crystal; space group; system; theory; calculated band gap [eV]; measured
SrAcCuH6; Cm; -; r2SCANh; 1.54; -
BeSiO3; Aem2; -; r2SCAN0; 8.81; -
GeI₃; R-3; -; rev-vdW-DF2; 1.51; -
Rb₂NaTlCl₆; Fm-3m; -; G0W0 with spin-orbit coupling; 4.59; -
Ca₃CdPb₂; P-3m1; -; DFT-r2SCAN; 0.00; -
NaMn₂HO₂; Imm2; -; DFT-HSE06; 3.30; -
Rb₂CdSnO₄; I-4; -; DFT-r2SCAN; 2.23; -
CrMoO₄; Pm; -; r2SCAN+U; 0.47; -
KRhF₄; C2/c; -; DFT-HSE06; 3.20; -
Rb2FeF4; I4/mmm; -; DFT-r2SCAN; 1.39; -
K₂HgPb; Cmcm; -; DFT-HSE06; 0.20; -
Cu₂TiF₈; P-1; -; r2SCAN+U; 1.32; -
Cs₃Au₃As₂; R-3m; -; HSE06 with spin-orbit coupling; 1.82; -
Tl₂NiCoCl₆; Pmma; -; r2SCAN+U; 2.61; -
KCuSe; P4/nmm; -; DFT-r2SCAN; 0.72; -
beta-BeO; -; -; DFT-HSE06; 9.19; BeO (wurtzite, P63mc): band gap = 10.6 eV
ZrIrGa₂; Cmcm; no spin; DFT-r2SCAN; 0.00; -
CaZnH₄; Cmcm; -; DFT-HSE06; 4.11; -
AcOBr; P4/nmm; -; DFT-HSE06; 5.35; -
hexagonal Rb₃Sb; P6₃/mmc; -; HSEsol; 0.60; Rb3Sb (β, cubic): band gap = 1.0 eV
Hf2Br3Cl3; Amm2; -; DFT-HSE06; 0.68; -
Rb₂GeSe₃; C2/m; -; DFT-PBE; 1.48; -
hawleyite (CdS); -; -; DFT-HSE06; 2.11; band gap = 2.4 eV (sphalerite)
RbNaBi₂O₄; C2; -; DFT-r2SCAN; 2.47; -
Rb₃As₂Br₉; P-3m1; -; DFT-HSE06; 2.45; -
HgIn2Te4; C2/m; -; r2SCAN+rVV10; 1.03; HgIn2Te4 (phase not stated): band gap = 0.86 eV (298 K)
Co(IO₃)₃; P6₃; -; DFT-HSE06; 3.94; -
Th₃Pt₄Sb₄; I-42m; -; DFT-HSE06; 0.89; -
MnPd₂F₆; P4₂/mnm; -; DFT-HSE06; 2.64; -
Zn₄Si₂O₇(OH)₂·H₂O; Imm2; -; DFT-HSE06; 5.26; -
NaNi₂Te₃; R-3m; -; DFT-r2SCAN; 0.00; -
PbBrF; P4/nmm; -; DFT-PBE; 2.76; -